First-principles data

1. MgHg3TeSe3 (space group Cm): r2SCANh calculated lowest direct band-gap energy E_dir 0.740 eV
2. Cs2TeBr4I2 (space group I4/mmm): r2SCAN-L calculated lowest direct band-gap energy E_dir 2.145 eV
3. ScSi2NbO8 (space group I-4): r2SCAN calculated lowest direct band-gap energy E_dir 3.282 eV
4. CsK2TlCl4 (space group P2/m), ε_biax = +0.8% in the (001) plane: HSE06 calculated lowest direct band-gap energy E_dir 5.182 eV, ΔE vs. the undeformed cell 0.305 meV/atom, average in-plane normal stress (+ tensile, − compressive) 0.171 GPa
5. chalcostibite copper antimony disulphide (space group Pnma), ε_biax = -2.4% in the (001) plane: r2SCAN+D3(BJ)-ATM calculated lowest direct band-gap energy E_dir 1.208 eV [observed: unstrained CuSbS2 (orthorhombic chalcostibite, Pnma): smallest direct gap 1.41 eV (powder, UV-VIS-NIR diffuse reflectance)]
6. PbBe4SSe4 (space group I-4m2): EV93 calculated lowest direct band-gap energy E_dir 1.162 eV
7. ScGaAlN3 (space group I4mm), at 8 GPa: HSE06 calculated lowest direct band-gap energy E_dir 1.920 eV
8. CuScSe2 (space group I-42d): PBEsol calculated lowest direct band-gap energy E_dir 1.264 eV